Computed values

When LiAg (P3m1) (+2% uniaxial strain parallel to [11-20]) is calculated with PBE, the unit-cell edge length a is 2.904 Å, the c is 9.447 Å, the density is 5.420 g/cm³, the mean nearest-neighbour distance is 2.765 Å, the shortest Ag–neighbor distance in the first coordination shell is 2.764 Å and the longest center-to-vertex distance in the Ag coordination polyhedron is 2.995 Å. In the lab, unstrained LiAg (CsCl type, Pm-3m) shows a density of 5.99 g/cm³.

We ran r2SCAN on La2ScAlO6 (Fm-3m) and found that its unit-cell edge length a is 7.823 Å, its density is 6.185 g/cm³ and its mean nearest-neighbour distance is 2.068 Å.

When Mg3Zn5S7Se (P3m1) is calculated with PBEsol, the unit-cell edge length a is 3.884 Å, the c is 25.48 Å, the density is 3.507 g/cm³ and the mean nearest-neighbour distance is 2.355 Å.

We ran PBE on layered hexagonal aluminium nitride and found that its unit-cell edge length a is 3.315 Å, its c is 4.174 Å, its density is 3.426 g/cm³ and its mean nearest-neighbour distance is 1.914 Å. Experiment gives AlN (hexagonal, P63mc) a density of 3.255 g/cm³ (298 K).

When thortveitite-type In2Ge2O7 (C2/m) (-2.4% uniaxial strain along [001]) is calculated with PBEsol, the unit-cell edge length a is 6.696 Å, the lattice constant b is 8.962 Å, the c is 4.841 Å, the density is 5.691 g/cm³, the mean nearest-neighbour distance is 1.820 Å and the shortest In–neighbor distance in the first coordination shell is 2.128 Å. Experiment gives In2Ge2O7 (C2/m) a = 6.647, b = 8.773, c = 4.918 Å (300 K, X-ray diffraction, on the paper's own axes).

When Sn4PbGeTe6 (C2/m) is calculated with r2SCAN, the unit-cell edge length a is 23.19 Å, the lattice constant b is 4.478 Å, the c is 7.795 Å, the density is 6.612 g/cm³, the mean nearest-neighbour distance is 3.114 Å and the conventional-cell β is 109.4 degrees.

When FeNb2VO8 (Imm2) is calculated with PBE+U, the unit-cell edge length a is 6.723 Å, the lattice constant b is 6.728 Å and the c is 6.164 Å.

We ran r2SCAN on AuCu3Sn4 (Pmma) and found that its unit-cell edge length a is 5.234 Å, its lattice constant b is 4.175 Å, its c is 14.53 Å, its density is 9.020 g/cm³ and its mean nearest-neighbour distance is 2.655 Å.

We ran PBEsol on gamma-TiCu (12 GPa) and found that its unit-cell edge length a is 3.002 Å, its c is 5.717 Å, its density is 7.181 g/cm³, its mean nearest-neighbour distance is 2.507 Å, its shortest Ti–neighbor distance in the first coordination shell is 2.546 Å and its longest center-to-vertex distance in the Ti coordination polyhedron is 3.054 Å. In experiments on TiCu (amorphous) at ambient pressure, the density is 6.25 g/cm³. In experiments on TiCu (γ, tetragonal, P4/nmm) at ambient pressure, a = 3.13, c = 5.91 Å (X-ray powder diffraction).

When GaSn11 (Cm) ((001)-plane biaxial strain: -0.8%) is calculated with PBEsol, the unit-cell edge length a is 18.04 Å, the lattice constant b is 5.560 Å, the c is 6.279 Å, the density is 7.350 g/cm³, the mean nearest-neighbour distance is 2.957 Å and the shortest Ga–neighbor distance in the first coordination shell is 2.810 Å.

We ran PBEsol on Ge2Sn2STe3 (Pmmm) and found that its unit-cell edge length a is 4.196 Å, its lattice constant b is 6.032 Å, its c is 8.392 Å, its density is 6.236 g/cm³ and its mean nearest-neighbour distance is 2.923 Å.

When 2H-carborundum ((0001)-plane biaxial strain: +1%) is calculated with PBE, the unit-cell edge length a is 3.122 Å, the c is 5.063 Å, the density is 3.117 g/cm³, the mean nearest-neighbour distance is 1.907 Å, the shortest Si–neighbor distance in the first coordination shell is 1.907 Å and the longest center-to-vertex distance in the Si coordination polyhedron is 1.909 Å. Experiment gives unstrained SiC (2H wurtzite, P63mc) a density of 3.2 g/cm³ (single crystal, X-ray density, X-ray diffraction). Experiment gives unstrained SiC (2H, P63mc) a = 3.08 Å (approximate value).

We ran PBE on corundum-type diindium trioxide and found that its unit-cell edge length a is 5.581 Å, its c is 14.77 Å, its density is 6.945 g/cm³ and its mean nearest-neighbour distance is 2.158 Å. Experiment gives it a = 5.487, c = 14.51 Å (diffraction) and a density of 7.31 g/cm³ (rhombohedral).

We ran PBEsol on In3As2Sb (P3m1) and found that its unit-cell edge length a is 4.398 Å, its c is 21.71 Å, its density is 5.625 g/cm³ and its mean nearest-neighbour distance is 2.678 Å.

When fcc copper is calculated with PBEsol, the unit-cell edge length a is 3.567 Å, the density is 9.303 g/cm³ and the mean nearest-neighbour distance is 2.522 Å. When it is measured, a = 3.61 Å (cubic) and the density is 8960 kg/m³, or 8.96 g/cm³ (at STP).

We ran PBE on Zr6Fe8Cu15 (Fm-3m) and found that its unit-cell edge length a is 11.79 Å.